Computed values

Task: estimate the PET-MAD-S 1.6 (machine-learned potential) result for monoclinic SnGe₅S₂Te₄ [Cm, monoclinic].
Answer: volume 26.8 Å³ per atom

Task: estimate the r2SCAN+D3(BJ) result for tetragonal Y₃Ag₂Ga [P4/mmm, tetragonal].
Answer: volume 23.0 Å³ per atom

Q: What does r2SCAN give for tetragonal YMn₂Ga₂C [P4/mmm, tetragonal] (uniaxial strain ε = -1% along [100])?
A: The volume is 14.9 Å³ per atom.

Q: What does PBEsol give for rhombohedral TaInO₂ [R3̄m, rhombohedral]?
A: The volume is 14.4 Å³ per atom.

Task: estimate the r2SCAN+D3(BJ) result for trigonal ordered Zr₀.₅Ti₀.₅C [P3̄m1, trigonal].
Answer: volume 11.4 Å³ per atom

Task: estimate the HSE06 result for tetragonal MoRh [P4/mmm, tetragonal].
Answer: volume 14.2 Å³ per atom

Q: What does SevenNet-l3i5 (machine-learned potential) give for Al5Bi3Se3 [Pmm2]?
A: The volume is 31.1 Å³ per atom.

As measured, CuAlS2 (I-42d) has a volume of 18.57 Å³/atom (diffraction).
Q: What does PET-MAD-S 1.6+D3(BJ) (machine-learned potential) give for CuAu-ordered copper aluminum sulfide?
A: The volume is 18.0 Å³ per atom.

Q: What does PBEsol give for tetragonal BaPdGe₃ [I4mm, tetragonal] (uniaxial strain ε = -1% along [110])?
A: The volume is 21.0 Å³ per atom.

Q: What does PET-OMat-S (machine-learned potential) give for Ge5Si2C [Cmm2] (at 16 GPa)?
A: The volume is 16.8 Å³ per atom.

Q: What does LDA give for tetragonal K₂Na₂OSe [P4mm, tetragonal] ((100) biaxial strain, ε = -0.8%)?
A: The volume is 20.5 Å³ per atom.

Q: What does SCAN+rVV10 give for trigonal TiSnPtSe₆ [P3m1, trigonal] ((0001) biaxial strain, ε = +1.2%)?
A: The volume is 23.7 Å³ per atom.

Task: estimate the r2SCAN result for orthorhombic ordered W₀.₅Mo₀.₅Rh [Cmmm, orthorhombic].
Answer: volume 14.6 Å³ per atom

Task: estimate the PBEsol+D3(BJ) result for rhombohedral LaAuO₂ [R3̄m, rhombohedral].
Answer: volume 18.6 Å³ per atom

Q: What does r2SCAN give for GeTe2 [Fdd2] (-3% biaxial strain in the (001) plane)?
A: The volume is 37.3 Å³ per atom.

Q: What does r2SCANh give for monoclinic Cu₂Ga₂STe₃ [C2, monoclinic]?
A: The volume is 24.8 Å³ per atom.